Simulation summary

Y$_2$Tl$_2$SSe$_3$ [P3m1] by HSE06 hybrid DFT -> calculated maximum bandgap in the neighbourhood of the Fermi energy 1.851 eV, calculated electronic gap between occupied and empty levels 1.851 eV
Bi$_2$O$_2$Te (bismuth oxytelluride) [I4/mmm] by HSE06 hybrid DFT -> calculated maximum bandgap in the neighbourhood of the Fermi energy 0.283 eV, calculated electronic gap between occupied and empty levels 0.283 eV
YSeF (yttrium fluoroselenide) [P6$_3$/mmc], P substituting for Se, on 1 of 8 sublattice sites by HSE06 hybrid DFT (remark: doubtful: a missing or small moment may come from starting with too little spin, or none) -> calculated maximum bandgap in the neighbourhood of the Fermi energy 2.074 eV
Be$_4$SeTe$_3$ [P$\bar{4}$m2], P substituting for Te (site 1 of 2), on 1 of 24 sublattice sites by r2SCAN+rVV10 -> calculated maximum bandgap in the neighbourhood of the Fermi energy 2.170 eV, calculated electronic gap between occupied and empty levels 0.000 eV
Li2Ba2SbBi [P-6m2] by DD-RSH-CAM -> calculated maximum bandgap in the neighbourhood of the Fermi energy 1.212 eV, calculated electronic gap between occupied and empty levels 1.212 eV
ZnN$_6$ [C2] by HSE06 hybrid DFT -> calculated maximum bandgap in the neighbourhood of the Fermi energy 5.009 eV, calculated electronic gap between occupied and empty levels 5.009 eV
Cs2CoSiO4 [Cmc21] by HISS -> calculated maximum bandgap in the neighbourhood of the Fermi energy 5.370 eV, calculated electronic gap between occupied and empty levels 5.370 eV, largest local magnetic moment (spin contribution) 2.595 Bohr magnetons
cubic aluminum antimonide, Ta substituting for Al, on 1 of 27 sublattice sites by DD-RSH-CAM -> calculated maximum bandgap in the neighbourhood of the Fermi energy 1.158 eV, calculated electronic gap between occupied and empty levels 1.158 eV, total spin moment m$_s$ of the cell 2 Bohr magnetons, largest local magnetic moment (spin contribution) 1.261 Bohr magnetons [experiment: undoped AlSb (F-43m): band gap = 1.68 eV (27 K)]
PdGeSe$_3$ [C2/m] by HSE06 hybrid DFT -> calculated maximum bandgap in the neighbourhood of the Fermi energy 1.649 eV, calculated electronic gap between occupied and empty levels 1.649 eV
Li$_2$TlBiCl$_6$ [R$\bar{3}$] by DD-RSH-CAM -> calculated maximum bandgap in the neighbourhood of the Fermi energy 5.243 eV, calculated electronic gap between occupied and empty levels 5.243 eV
2H-molybdenum ditelluride [P6$_3$/mmc] by optB86b-vdW+SOC -> calculated maximum bandgap in the neighbourhood of the Fermi energy 0.741 eV, calculated electronic gap between occupied and empty levels 0.741 eV [experiment: band gap = 0.94 eV (room-temperature photoluminescence)]
LaAgSeTe [P2$_1$/c] by r2SCAN+rVV10 -> calculated maximum bandgap in the neighbourhood of the Fermi energy 0.900 eV, calculated electronic gap between occupied and empty levels 0.900 eV
PbTi3O7 [P21/m] by SOGGA11 -> calculated maximum bandgap in the neighbourhood of the Fermi energy 2.032 eV, calculated electronic gap between occupied and empty levels 2.032 eV
NaScP2S6 [Fdd2], Ge substituting for P, 25% Ge by r2SCAN meta-GGA -> calculated maximum bandgap in the neighbourhood of the Fermi energy 2.522 eV, calculated electronic gap between occupied and empty levels 0.000 eV
Ba$_2$BO$_3$Br [P$\bar{3}$m1], Ga substituting for B, on 1 of 6 sublattice sites by GW (G0W0@r2SCAN) -> calculated maximum bandgap in the neighbourhood of the Fermi energy 4.867 eV, calculated electronic gap between occupied and empty levels 4.867 eV
Na5WNO4 [Cmc21], C substituting for N, 1 in 4 by DFT (PBEsol) -> calculated maximum bandgap in the neighbourhood of the Fermi energy 2.150 eV, calculated electronic gap between occupied and empty levels 0.000 eV
UNiO4 [Imma] by CAM-B3LYP -> calculated maximum bandgap in the neighbourhood of the Fermi energy 6.022 eV, calculated electronic gap between occupied and empty levels 6.022 eV, largest local magnetic moment (spin contribution) 1.711 Bohr magnetons
KCr$_5$S$_8$ [C2/m], neutral K self-interstitial, 28 atoms per supercell by HSE06 hybrid DFT (remark: not the ground state) -> calculated maximum bandgap in the neighbourhood of the Fermi energy 1.465 eV, calculated electronic gap between occupied and empty levels 0.000 eV, total spin moment m$_s$ of the cell 31 Bohr magnetons, largest local magnetic moment (spin contribution) 3.169 Bohr magnetons
stannite copper zinc silicon sulfide [I$\bar{4}$2m], In substituting for Zn, on 1 of 4 sublattice sites by HSE06 hybrid DFT -> calculated maximum bandgap in the neighbourhood of the Fermi energy 1.190 eV, calculated electronic gap between occupied and empty levels 0.000 eV [experiment: undoped Cu2ZnSiS4 (orthorhombic, wurtzite-derived, Pmn21): band gap = 2.94 eV]
InAl$_3$N$_4$ [R3m], Cd substituting for Al (site 1 of 3), on 1 of 12 sublattice sites by HSE06 hybrid DFT -> calculated maximum bandgap in the neighbourhood of the Fermi energy 1.839 eV, calculated electronic gap between occupied and empty levels 0.000 eV, largest local magnetic moment (spin contribution) 0.222 Bohr magnetons
In$_4$AlSb$_5$ [I$\bar{4}$], Ti substituting for Al, on 1 of 4 sublattice sites by r2SCAN meta-GGA (remark: doubtful) -> calculated maximum bandgap in the neighbourhood of the Fermi energy 0.429 eV, calculated electronic gap between occupied and empty levels 0.429 eV
Cu$_2$HfSe$_3$ [P2$_1$/m], neutral Se vacancy (next to 3 Cu and 1 Hf), 24 atoms per supercell by SCAN0 -> calculated maximum bandgap in the neighbourhood of the Fermi energy 2.025 eV, calculated electronic gap between occupied and empty levels 2.025 eV
H$_2$FePO$_5$ [C2/c], Ni substituting for Fe, on 1 of 4 sublattice sites by HSE06 hybrid DFT (remark: not the ground state) -> calculated maximum bandgap in the neighbourhood of the Fermi energy 2.336 eV, calculated electronic gap between occupied and empty levels 2.336 eV, total spin moment m$_s$ of the cell 16 Bohr magnetons, largest local magnetic moment (spin contribution) 4.178 Bohr magnetons
MoO3 [P1], neutral O vacancy (site 12 of 12), 32-atom cell by HSE06 hybrid DFT -> calculated maximum bandgap in the neighbourhood of the Fermi energy 1.965 eV, calculated electronic gap between occupied and empty levels 0.000 eV, total spin moment m$_s$ of the cell 0.000 Bohr magnetons, largest local magnetic moment (spin contribution) 0.000 Bohr magnetons [experiment: undoped MoO3 (Pnma): band gap = 2.9 eV (direct)]
Cd$_2$HgS$_2$Se [Imm2], As substituting for Se, on 1 of 5 sublattice sites by DD-r2SCANH (remark: doubtful) -> calculated maximum bandgap in the neighbourhood of the Fermi energy 0.664 eV, calculated electronic gap between occupied and empty levels 0.664 eV
Al$_7$GeC$_4$O$_4$ [C2/m], dopants far apart by DFT (PBEsol) -> calculated maximum bandgap in the neighbourhood of the Fermi energy 0.785 eV, calculated electronic gap between occupied and empty levels 0.785 eV
ScAgSn$_2$Se$_4$ [P2/m], neutral Sn on the Sc site, 32 atoms per supercell by AK13 -> calculated maximum bandgap in the neighbourhood of the Fermi energy 0.757 eV, calculated electronic gap between occupied and empty levels 0.000 eV
NaBC [P6$_3$/mmc], Ge substituting for B, on 1 of 18 sublattice sites by HSE06 hybrid DFT -> calculated maximum bandgap in the neighbourhood of the Fermi energy 1.597 eV, calculated electronic gap between occupied and empty levels 0.000 eV
Al$_7$P$_3$As$_4$ [P1] by HSE06 hybrid DFT -> calculated maximum bandgap in the neighbourhood of the Fermi energy 2.114 eV, calculated electronic gap between occupied and empty levels 2.114 eV
Ag$_2$W$_2$O$_7$ (silver ditungstate) [P$\bar{1}$], Co substituting for Ag (site 1 of 2), on 1 of 8 sublattice sites by DD-r2SCANH (remark: doubtful) -> calculated maximum bandgap in the neighbourhood of the Fermi energy 2.483 eV
Ga5Al3Sb8 [Cm], Ge substituting for Al (site 2 of 3), 1 in 6 by HSE06 hybrid DFT -> calculated maximum bandgap in the neighbourhood of the Fermi energy 0.227 eV, calculated electronic gap between occupied and empty levels 0.000 eV
elpasolite Cs2NaLaCl6 [Fm-3m], K substituting for Na, 1 in 4 by HSE06+D3(BJ) -> calculated maximum bandgap in the neighbourhood of the Fermi energy 6.750 eV, calculated electronic gap between occupied and empty levels 6.750 eV